In experiments on bulk Cl2Mg (R-3m), the band gap is 7.5 eV (estimated from Cl K X-ray emission and absorption spectra). Within PBE0@PBE, a 2D slab of CdI2-type Cl$_{2}$Mg (thickness of 4 layers) is found to have a calculated bandgap of 7.83 eV.

Within PET-OMAD-S+D3(BJ) (machine-learned potential), MoSSe$_{3}$W (space group Pmn2$_{1}$) is found to have an atomic volume of 18.2 Å^3/atom.

Within rVV10, SeTeW (space group P$\bar{3}$m1) is found to have a cell length a of 3.473 Å, a unit-cell parameter c of 13.75 Å, a calculated density of 9.030 g cm⁻³, an average nearest-neighbor distance ⟨d$_{NN}$⟩ of 2.646 Å and a mean interlayer distance of 6.874 Å.

CoNiSi$_{4}$ (space group P4/mmm) was studied in PBE (remark: doubtful: it includes the strain energy of another functional's geometry), where its formation enthalpy equals -0.41 eV atom⁻¹.

When bulk PbS2Sn (Pnma) is measured, the optical gap is 1.05 eV. Within LDA, a 2D slab of PbS$_{2}$Sn (space group Amm2) (thickness of 5 layers) is found to have a calculated bandgap of 0.00 eV.

Within AM05, ilmenite-type LiAsO3 (space group R-3) (remark: doubtful: it includes the strain energy of another functional's geometry) is found to have a formation enthalpy of -1.53 eV atom⁻¹.

Within PBEsol, an AsGa$_{3}$InPSb$_{2}$(010) slab (space group Cm) (10.5-Å-thick slab) is found to have an E$_{surf}$ of 0.54 J/m2.

Within PBEsol, an AlMg$_{4}$Sb(11$\bar{2}$0) slab (space group R$\bar{3}$m) (4.7-Å-thick slab) is found to have an average nearest-neighbor distance ⟨d$_{NN}$⟩ of 2.763 Å, an extent of the slab's atomic coordinates along the surface normal of 2.554 Å and a minimum interatomic distance of 2.707 Å.

Within WC, the (10-10) surface of wurtzite CdTe (space group P63mc) (12.1 Å film) (remark: doubtful: it includes the strain energy of another functional's geometry) is found to have an E$_{surf}$ of 0.23 J/m2.

BiNb$_{6}$Sb (space group Pm$\bar{3}$) was studied in SevenNet-0 (machine-learned potential), where its polycrystalline shear modulus in the Voigt-Reuss-Hill approximation equals 51.82 GPa, its polycrystalline Young's modulus (Hill) equals 139.7 GPa, its largest normal-mode wavenumber at the simulation cell's Brillouin-zone center equals 171.9 cm-1, its ΔE$_{mix}$ vs. Pm$\bar{3}$n Nb$_{3}$Sb and Pm$\bar{3}$n Nb$_{3}$Bi equals 5.852 meV per atom, its Poisson's ratio (Voigt–Reuss–Hill average) equals 0.348 and its longitudinal sound velocity v$_{l}$ (polycrystalline) equals 4.801 km/s.

The (0001) surface of C40 VSi2 (space group P6222) (6.3 Å film) was studied in PBEsol, where its E$_{surf}$ equals 2.39 J/m2.

Within MACE-MPA-0+D3(BJ) (machine-learned potential), GeO$_{8}$SiSn$_{2}$ (space group Pmmm) (remark: doubtful: the cell and its end members may not have kept one structure) is found to have a ΔE$_{mix}$ vs. Pmmm Ge$_{3}$SiO$_{8}$ and Pmmm Sn$_{3}$SiO$_{8}$ of -2.367 meV per atom.

Within vdW-DF2, a rutile O$_{2}$V(100) slab (space group P4$_{2}$/mnm) (11.3-Å-thick slab) is found to have a density of states N(E) averaged over approximately E$_{F}$ ± 0.2 eV of 0.411 states/eV per atom, a spin polarisation in the vicinity of the Fermi level of 98.25 % and a highest spin magnetic moment among all atomic sites of 1.284 Bohr magnetons.

When Ta2O5 (phase not stated) is measured, the electron affinity is 3.2 eV. Within vdW-DF-C09, the (010) surface of Ta2O5 (space group Pmmn) (19.5 Å film) is found to have an EA of 4.60 eV.

Within SevenNet-l3i5 (machine-learned potential), PtZnZr$_{2}$ (space group P4mm) is found to have an elastic modulus C$_{44}$ of 43.18 GPa.

A N-on-Se substitution in S$_{3}$SeSnZr (space group P3m1) (1 out of 4) was studied in r2SCAN+D3(BJ), where its substitution energy E$_{sub}$ equals 2.54 eV.

Within PBE, In substituting for Si (next to 3 Ge and 1 Si) in GeSi3 (space group R3m) (under +1.5% of biaxial strain in the (0001) plane ({111} on the underlying cubic axes), 1 in 21) is found to have a substitution energy E$_{sub}$ of 1.06 eV.

Within PW91, Ge$_{5}$Si$_{3}$ (space group P$\bar{4}$3m) is found to have a formation enthalpy of 0.03 eV atom⁻¹.

A neutral Hg vacancy (site 1 of 2) in Hg4GaVO8 (space group F222) (28-atom cell) was studied in PBEsol, where its avg. 1NN radial relaxation around the defect (+ outward, − inward) equals 0.054 Å and its largest host-atom relaxation distance equals 0.294 Å.

Sc3Al2InN6 (space group Cm) was studied in PET-OMat-S (machine-learned potential), where its polycrystalline transverse sound velocity equals 5.087 km/s and its Debye temperature (elastic) equals 758.0 K.

Experiment gives N4Si3 (P63/m) a formation enthalpy of -828 kJ/mol, or -1.226 eV/atom (powder, 298.15 K, fluorine combustion calorimetry). Within WC, β-N$_{4}$Si$_{3}$ (remark: doubtful: it includes the strain energy of another functional's geometry) is found to have a formation enthalpy of -1.16 eV atom⁻¹.

Within PET-MAD-S 1.6 (machine-learned potential), Mg2SiGeN4 (space group Pc) is found to have a polycrystalline shear modulus in the Voigt-Reuss-Hill approximation of 101.3 GPa, a polycrystalline Young's modulus (Hill) of 252.8 GPa, a largest normal-mode wavenumber at the simulation cell's Brillouin-zone center of 880.1 cm-1, a ΔE$_{mix}$ vs. Pna21 MgGeN$_{2}$ and Pna21 MgSiN$_{2}$ of 0.710 meV per atom, a Poisson's ratio (Voigt–Reuss–Hill average) of 0.247 and a longitudinal sound velocity v$_{l}$ (polycrystalline) of 8.899 km/s.

Within PBE+D3(BJ), CdCl$_{4}$Zn (space group P2/m) is found to have a conduction-band effective mass of 0.37 m_e.

The neutral point defect V_S (site 6 of 7) in Mo₃ReS₇Te (space group P3m1, no. 156) (36-atom cell, from the pure elements) was studied in r2SCAN+rVV10+SOC (remark: doubtful: it includes the strain energy of another functional's geometry), where its E$_{f}$ equals 3.27 eV.